First-principles data

## ZnSc₈Ti₉N₁₈ (space group P4/mmm, #123)
r2SCAN results
crystallographic density Dx: 4.98 g/cm^3
energy relative to competing phases: 58 meV/atom
cohesion energy: 6.41 eV/atom
electronic DOS g(EF): 0.24 per eV per atom

## Mg₂SnGeP₄ (space group I4̄, #82)
HSE06 results
theoretical min. direct gap: 2.27 eV
bandgap calculated with spin–orbit coupling (SOC): 2.25 eV
crystallographic density Dx: 3.22 g/cm^3
energy relative to competing phases: 6 meV/atom

## SmBi₈ (space group P3̄m1, #164), (011̄3) surface
r²SCAN+rVV10 results
surface energy γ: 0.3 J/m²

## YAlSeS₂ (space group Pnma, #62), (120) surface
r²SCAN+rVV10 results
surface energy γ: 0.8 J/m²

## TiNb₃S₈ (space group P2/m, #10)
vdW-DF-cx results
formation energy per atom: -1.2 eV/atom

## Sn₂Sb₂Se₅ (space group P3̄m1, #164)
r2SCAN results
mean atomic volume: 28 Å³ per atom

## beryllium diphosphide (BeP₂) (space group C222₁, #20)
r2SCAN results
theoretical min. direct gap: 2.09 eV

## NaBi₃S₅ (space group C2/m, #12)
r²SCAN+rVV10 results
static dielectric constant κ: 79

## MgHfGa₂ (space group P4/mmm, #123), (311) surface
PBEsol results
work function Φ: 3.8 eV

## NaBiSe₂ (space group Fd3̄m, #227)
HSE06 results
theoretical min. direct gap: 2.18 eV

## oxonium nitrate ((H₃O)NO₃) (space group R3, #146)
HSE06 results
theoretical min. direct gap: 5.89 eV

## MnFeNi₂B₄ (space group Pmm2, #25), (001) surface
r2SCAN results
surface energy γ: 2.2 J/m²

## HgZn₂SbI₃ (space group Pmm2, #25), (010) surface
r²SCAN+rVV10 results
surface energy γ: 0.3 J/m²

## DyRhGa₅ (space group P4/mmm, #123)
r2SCAN results
r2SCAN electron-phonon resistivity at 300 K in the lowest-resistivity direction: 14.21 μΩ-cm
maximum-to-minimum directional resistivity ratio from the r²SCAN functional: 1.50
Ziman resistivity ρe-ph at T = 77 K (r²SCAN): 2.91 μΩ-cm
phonon-limited temperature coefficient of resistivity α (r2SCAN, 300 K): 0.352 % per K
Drude relaxation time at 300 K (r2SCAN): 11.0 fs
unscreened plasma frequency ωp from the r²SCAN functional: 5.28 eV

## LiBiSe₂ (space group R3̄m, #166), (101̄1) surface
r²SCAN+rVV10 results
surface energy γ: 0.5 J/m²

## GeSiTe₃ (space group C2, #5)
HSE06 results
energy relative to competing phases: 13 meV/atom

## tetragonal scheelite BiVO4 (space group I41/a)
r2SCAN results
mean atomic volume: 13 Å³ per atom
expt.: BiVO4 (Pbcn): volume 13.46 Å³/atom (diffraction)

## NdTiTaO6 (space group Pna21)
r²SCANh results
remark: 4f moments left out
net magnetization: 0.0 Bohr magnetons per atom

## NaCr(SeO₃)₂ (space group P3, #143)
r²SCAN+U results
net magnetization: 0.0 Bohr magnetons per atom

## Li2NiO2 (space group P-3m1)
r2SCAN results
formation energy per atom: -1.7 eV/atom

## TaV₃O₈ (space group Immm, #71)
r²SCAN+U results
crystallographic density Dx: 6.13 g/cm^3
energy relative to competing phases: 13 meV/atom

## SmRhS₃ (space group Pnma, #62), carriers: electrons, per-atom: 0.1
r2SCAN results
SC transition temperature (r2SCAN, electron-doped, 0.1 e⁻/atom): 6.2 K
superconducting Tc from an anisotropic r2SCAN calculation with 0.1 extra electrons/atom: 6.7 K
r2SCAN electron-phonon coupling constant λ at a doping of 0.1 electrons per atom: 0.67
logarithmic moment ω_log of the r2SCAN Eliashberg spectral function at a doping level of 0.1 e⁻/atom: 18.2 meV

## TiCoB (space group Cmcm, #63)
PBEsol results
compression modulus: 220 GPa

## trisodium phosphide (Na₃P) (space group Fm3̄m, #225), temperature: 600, bands: hse06, doping: 21
Boltzmann transport at a constant relaxation time (r²SCAN's bands fitted to HSE06's, with spin-orbit coupling) results
power factor S²σ at optimal electron doping at 600 K for a relaxation time of 10 fs: 3.8 μW/(cm K²)
maximum n-type power factor along the best axis at 600 K (τ = 10 fs): 3.8 μW/(cm K²)
n-type power factor anisotropy at 600 K (best-axis peak over worst-axis value at the same doping): 1.0
CRTA Seebeck coefficient α at a p-type doping level of 10²¹ cm⁻³ and 600 K: 191 μV K⁻¹
hole conductivity effective mass at p = 10²¹ cm⁻³ and 600 K: 1.33 m₀
Nv*K* (p = 10²¹ cm⁻³, T = 600 K): 6.1

## TlPbF₃ (space group Pm3̄m, #221)
r²SCAN+rVV10 results
theoretical band gap Eg: 1.7 eV

## silicon(IV) oxide (SiO₂) (space group Ama2, #40)
r2SCAN results
mean atomic volume: 15 Å³ per atom
expt.: SiO2 (P3221): volume 13.03 Å³/atom (diffraction)

## yttrium sesquioxide (Y₂O₃) (space group R3̄c, #167)
DD-r²SCANH with spin-orbit coupling results
theoretical band gap Eg: 7.2 eV
expt.: Y2O3 (Ia-3): band gap 5.6 eV (approximate)

## GaAlO₃ (space group R32, #155)
r2SCAN results
κL along a at 300 K (BTE, r2SCAN): 14.28 W/m·K
κ_lat,b (300 K, BTE, r2SCAN): 14.28 W/m·K
lattice thermal conductivity κL in the c direction at 300 K from the phonon BTE with the r2SCAN functional: 15.73 W/m·K
r2SCAN BTE mean free path Λ50 at 50% thermal conductivity accumulation at 300 K: 63.3 nm
average LTC at 300 K excluding isotope scattering, from r2SCAN Boltzmann transport calculations: 14.87 W/m·K
four-phonon contribution to the total scattering rate of heat-carrying phonons at 300 K (BTE, r2SCAN): 3.0 %

## γ-dinickel orthosilicate, temperature: 300
Boltzmann equation in r²SCAN+U results
remark: without scattering by spins
r2SCAN+U direction-averaged lattice thermal conductivity κL at 300 K: 29.1 W/m·K
κ_lat along the lowest-conductivity axis (T = 300 K, BTE, r²SCAN+U): 29.13 W/m·K
κL,max/κL,min at 300 K from the r²SCAN+U phonon BTE: 1.00

## Ba3La2Ge2Se4 (space group P63/mmc)
r²SCAN+rVV10 results
net magnetization: 0.0 Bohr magnetons per atom

## Cu₂AuVSe₄ (space group P4̄2m, #111)
r2SCAN results
rigidity modulus: 20 GPa
tensile modulus: 52 GPa

## LiMg₂AlO₄ (space group Cmmm, #65)
DD-r²SCANH results
theoretical band gap Eg: 9.6 eV